First-principles data

Compound; Symmetry; Case; Theory; Result; expt.
calcium manganese nitride Ca₃MnN₃; P6₃/m, hexagonal; -; r2SCAN; K_0 88 GPa; -
titanium; P6/mmm, hexagonal; -; PBEsol; "G 63 GPa; Young's modulus (Y) 161 GPa"; shear modulus 60 GPa (polycrystal, resonant ultrasound), Young's modulus 152 GPa (polycrystal, resonant ultrasound)
Ga5V4O16(PO4)·H2O; P1; -; DD-RSH-CAM with spin-orbit coupling; computed DD-RSH-CAM minimum direct gap minus fundamental gap 0.02 eV; -
titanium phosphide Ti₄P₃; I-43d, cubic; (310) face; r2SCAN; surface energy per unit area 1.6 J m-2; -
magnesium scandium aluminum oxide MgSc₄Al₆O₁₆; C2/m, monoclinic; -; r2SCAN; magnetization M 0.0 μ_B/atom; -
Zn₃Si₅C₂N₆; I-43m, cubic; -; r2SCAN; computed E_g (direct) 3.16 eV; -
SrNi2Al3; Cmcm; -; r2SCAN; formation energy -0.5 eV atom⁻¹; -
matlockite-type bismuth(III) oxyiodide; -; -; r²SCAN+D4; "volumetric mass density 7.83 g/cm3; energy relative to the most stable decomposition products -35 meV per atom"; density 7.92 g/cm³
GeSi₇; P6₃mc, hexagonal; -; r²SCAN+rVV10; formation energy 0.0 eV atom⁻¹; -
Ga₅IrSi₃O₁₅; P-1, triclinic; -; HSE06; "electron Fermi-surface complexity factor calculated with the HSE06 hybrid functional 1; minimum eigenvalue of the electron effective mass tensor at the HSE06 level 0.36 m_e; m_e* (HSE06, heaviest direction) 0.45 m_e; minimum vertical separation between the two lowest conduction bands near the CBM (HSE06) 0.97 eV; assured electron complexity factor (HSE06) 1; assured conduction-band density of states effective mass at the HSE06 level 0.40 m_e"; -
potassium beryllium oxide K₄Be₃O₅; C2/c, monoclinic; -; r2SCAN; "G 28 GPa; Young's modulus (Y) 70 GPa"; -
Ho₃PON₄; I4/mcm, tetragonal; -; r²SCAN+rVV10; K_0 201 GPa; -
tungsten silicide WSi; P4/nmm, tetragonal; (001) face, slab: large; BEEF-vdW, on RPBE's structures; "energy of adsorption E_ad of carbon at the BEEF-vdW level 1.47 eV; energy of adsorption E_ad of oxygen at the BEEF-vdW level -0.35 eV; ΔE_C* − ΔE_O* from BEEF-vdW 1.82 eV"; -
calcium rhodium zinc phosphide CaRh₂ZnP; P4/nmm, tetragonal; -; r2SCAN; magnetization M 0.0 μ_B/atom; -
stannic selenide; Fd-3m, cubic; -; r²SCAN+rVV10; magnetization M 0.0 μ_B/atom; -
beryllium aluminum nitride Be₃Al₄N₆; P6₃/mmc, hexagonal; -; HSE06; formation energy -1.3 eV atom⁻¹; -
calcium magnesium hafnium nitride CaMgHf₂N₄; R-3m, rhombohedral; -; r2SCAN; "G 140 GPa; Young's modulus (Y) 336 GPa"; -
Bi₁₄SnTcAs₈S₁₂; Pm, monoclinic; -; r2SCAN; "G 18 GPa; Young's modulus (Y) 43 GPa"; -
ThHf7C8; Fm-3m; -; LDA; K_0 240 GPa; -
lithium mercury aluminum oxide LiHg₂AlO₄; P2/c, monoclinic; -; HSE06; computed E_g (direct) 3.64 eV; -
CoPd₂ intermetallic; P-3m1, trigonal; -; r2SCAN; formation energy 0.0 eV atom⁻¹; -
Ta3Ir2PtAl2Sb; I-4m2; -; r²SCANh; magnetization M 0.0 μ_B/atom; -
copper nickel telluride Cu₁₄Ni₂Te₁₅; Pm, monoclinic; (001) face, slab: large; learned potential, on a structure that it relaxed and DFT didn't; "MLIP adsorption energy of H (MLIP-relaxed structure, no DFT relaxation) -0.37 eV; MLIP adsorption energy of S (MLIP-relaxed structure, no DFT relaxation) -1.79 eV; ΔE_H* − ΔE_S* (ML potential, geometry relaxed by the same potential and not by DFT) 1.42 eV"; -
Hf2In2N; P-6m2; interstitial He; r2SCAN; "He–host binding energy for a single guest atom -1.40 eV; volume change on inserting one He atom 6.5 Å3; change in total magnetic moment of the cell on adding one He atom 0.00 μ_B"; -
nickel hafnium sulfide NiHfS₂; P3m1, trigonal; -; r2SCAN; average volume per atom 17 Å^3/atom; -
rubidium chromium titanium oxide RbCrTiO₄; P2₁/m, monoclinic; -; r2SCAN; magnetization M 0.0 μ_B/atom; -
zinc nickel aluminum fluoride Zn₂NiAl₂F₁₄; P-3, trigonal; -; r²SCAN+rVV10; K_0 28 GPa; -
Ba2PaSb3; C2/m; -; r2SCAN; high-frequency dielectric constant ε_∞ (r2SCAN) 12.78; -
strontium gold tantalum oxide Sr₇AuTa₃₂O₈₈; C2, monoclinic; -; r2SCAN; formation energy -3.1 eV atom⁻¹; -
Al₂₄SnGe₄TcO₄₈; P2, monoclinic; -; r2SCAN; "volumetric mass density 4.06 g/cm3; energy relative to the most stable decomposition products 27 meV per atom; cohesion energy 6.11 eV atom⁻¹"; -
Cs₂Ba₂TiNb₂O₁₀; Cmcm, orthorhombic; temperature: 300; r2SCAN; κ_L along c at room temperature (r2SCAN-BTE) 0.98 W/(m K); -
Ti5Ta3Al2B8C2; P63/mmc; -; r2SCAN; "G 189 GPa; Young's modulus (Y) 445 GPa"; -